## C15 W2Hf
PET-OMat-S (machine-learned potential) results
volume: 18.4 Å³ per atom
lab value: volume 18.08 Å³/atom (diffraction)

## tetragonal AlPt5P [P4/mmm, #123]
GGA-PBEsol results
bulk modulus: 250 GPa